{"formula": "orthorhombic PbCdSn2Te3Se", "sg": "Pmmm, #47", "xc": "r²SCAN", "ω_max(Γ) of the simulation cell [cm^-1]": 118.9}
{"formula": "defect stannite zinc indium selenide", "observed": "ZnIn2Se4 (I-4): volume = 26.60 Å³/atom (diffraction)", "xc": "r2SCAN+D3(BJ)-ATM", "atomic volume [Å³/atom]": 27.1}
{"formula": "Ca2Si3GeO10", "sg": "P-1", "xc": "MACE-MPA-0+D3(BJ) (machine-learned potential)", "bulk modulus [GPa]": 159}
{"formula": "WAl3", "sg": "Pm-3m", "case": "on the lattice of TiAl3", "xc": "HSE06", "remark": "without LO-TO splitting", "maximum zone-center phonon frequency (no LO-TO splitting) [cm^-1]": 334}
{"formula": "InGa4N5", "sg": "Imm2", "case": "on the lattice of InAl4N5", "observed": "InGa4N5 (alloy, P63mc): band gap = 2.66 eV (film, 45 nm, band-edge photoluminescence peak)", "xc": "HSE06", "theoretical VBM–CBM gap [eV]": 2.62}
{"formula": "cubic CrFe4Pt", "sg": "F-43m, #216", "xc": "HSEsol", "magnetic moment [μB/atom]": 2.71}
{"formula": "triclinic RbScGeBr3Cl3", "sg": "P1, #1", "xc": "r²SCAN", "lowest zone-center optical phonon frequency (negative if imaginary) [cm^-1]": 20.82, "orientationally averaged electronic relative permittivity εr,∞": 3.279, "isotropically averaged refractive index n(λ → ∞)": 1.811}
{"formula": "monoclinic K2GaScO4", "sg": "P2/m, #10", "xc": "r2SCAN+rVV10", "effective mass of electrons [mₑ]": 0.39}
{"formula": "monoclinic ZrPtSe2Te2", "sg": "Pm, #6", "xc": "r²SCAN", "electronic density of states near the Fermi level (within about 0.4 eV) [states/eV per atom]": 0.166}
{"formula": "orthorhombic SnPb3C2Ge2", "sg": "Pmm2, #25", "case": "-1.6% biaxial strain in the (001) plane", "xc": "r²SCAN", "atomic volume [Å³/atom]": 23.8}
{"formula": "rhombohedral RbScTe2", "sg": "R3m, #160", "xc": "r²SCAN", "unit-cell parameter a [angstrom]": 4.318, "cell parameter along the c axis [angstrom]": 25.58, "crystallographic density Dx [g cm⁻³]": 4.652, "mean NN distance [angstrom]": 3.130, "average distance between Rb and its 6 nearest neighbours [angstrom]": 3.637}
{"formula": "monoclinic TiTa4Mo", "sg": "C2/m, #12", "case": "-1.5% uniaxial strain along [100]", "xc": "PET-OMat-S (machine-learned potential)", "atomic volume [Å³/atom]": 17.5}
{"formula": "HgMg3Te4", "sg": "P-43m", "xc": "PBEsol", "remark": "doubtful", "orientationally averaged electronic relative permittivity εr,∞": 7.206, "isotropically averaged refractive index n(λ → ∞)": 2.684}
{"formula": "monoclinic Hf2NbC3", "sg": "C2/m, #12", "xc": "HISS", "atomic volume [Å³/atom]": 11.9}
{"formula": "orthorhombic SrNbNO2", "sg": "Ima2, #46", "xc": "r²SCAN", "remark": "without LO-TO splitting", "maximum zone-center phonon frequency (no LO-TO splitting) [cm^-1]": 960}
{"formula": "hexagonal barium zirconate", "sg": "P63/mmc, #194", "observed": "BaZrO3 (perovskite, Pm-3m): static permittivity = 43 (298 K)", "xc": "r²SCAN", "εs": 43.1}